Simulation summary

PBEsol predicts that the (100) surface of NbWMoSi6 in Fmm2 (6.8 Å film) has a work function of 4.18 eV.

PBEsol predicts that the (11-20) facet of TaCo2Cu in P3m1, trigonal (4.0 Å film) has a work function of 4.08 eV.

PBEsol predicts that the (010) facet of Sr2Si in Pnma, orthorhombic (5.1 Å film) has a work function of 2.19 eV.

r2SCAN gives the (010) facet of LaAu in Cmcm, orthorhombic (17.0 Å film) a work function of 2.71 eV.

r2SCAN predicts that the (100) surface of MoPtNi in Imm2 (6.7 Å film) has a work function of 4.78 eV.

PBEsol gives the (110) facet of vacancy-ordered double perovskite Cs2WCl6 in Fm-3m, cubic (7.2 Å film) a work function of 4.18 eV.

revPBE+D3(BJ) gives the (100) facet of SrAg2As2 in P4/nmm, tetragonal (11.0 Å film) a work function of 3.96 eV.

vdW-DF-cx predicts that the (111) facet of L12 Fe3Pt (8.6 Å film) has a work function of 4.68 eV.

Measurements on Au (fcc, Fm-3m) find a work function of 5.37 eV ((110) face). PBE+D3(BJ) gives the (110) facet of body-centered cubic Au (11.5 Å film) a work function of 5.05 eV.

Measurements on ZrSi2 (Cmcm) find a work function of 3.95 eV. r2SCAN predicts that the (001) surface of ZrSi2 in Cmcm (9.2 Å film) has a work function of 4.37 eV.

HSE06 gives the (001) surface of monoclinic NiP2 in C2/c (12.1 Å film) a work function of 5.01 eV.

In the lab, TaC (Fm-3m) shows a work function of 3.8 eV. PBE gives the (110) facet of rock-salt TaC in Fm-3m, cubic (4.8 Å film) a work function of 4.22 eV.

In the lab, C (graphene, P63/mmc) shows a work function of 4.6 eV (monolayer). PBE predicts that a 2D sheet of C in R-3m, rhombohedral (1 layer) has a work function of 4.28 eV.

LDA gives the (10-10) facet of delta-AuSn (7.5 Å film) a work function of 4.34 eV.

optB86b-vdW gives the (001) facet of cubic SiP2 (5.7 Å film) (remark: doubtful) a work function of 4.84 eV.

PBEsol gives a thin film exposing the (110) face of MgAu (about 9 Å thick, with Zn for the outermost Mg) a work function of 4.67 eV.

r2SCAN predicts that the (010) facet of WSiGe in Cmmm, orthorhombic (8.0 Å film) has a work function of 4.45 eV.

PBEsol gives the (11-20) facet of ordered Zr0.5Ti0.5N in R-3m, rhombohedral (9.3 Å film) a work function of 2.78 eV.

PBE predicts that the (010) surface of Ru2Pt in Immm (7.6 Å film) has a work function of 4.97 eV.

PBEsol gives the (100) facet of HfZrC in Pmn21, orthorhombic (8.3 Å film) a work function of 3.19 eV.

PBE gives the (001) surface of rock-salt ScP in Fm-3m (10.6 Å film) a work function of 4.38 eV.

r2SCAN+SOC predicts that the (11-20) facet of ordered Sn0.5Ge0.5 in P63/mmc, hexagonal (9.7 Å film) has a work function of 4.46 eV.

LDA predicts that the (100) facet of LiMnAs in P4/nmm, tetragonal (3.8 Å film) (remark: not the ground state) has a work function of 3.60 eV.

r2SCAN predicts that a neutral Ge-on-In antisite in a sheet of GeIn2Te4 (28-atom cell) (remark: doubtful) has a work function of 5.40 eV.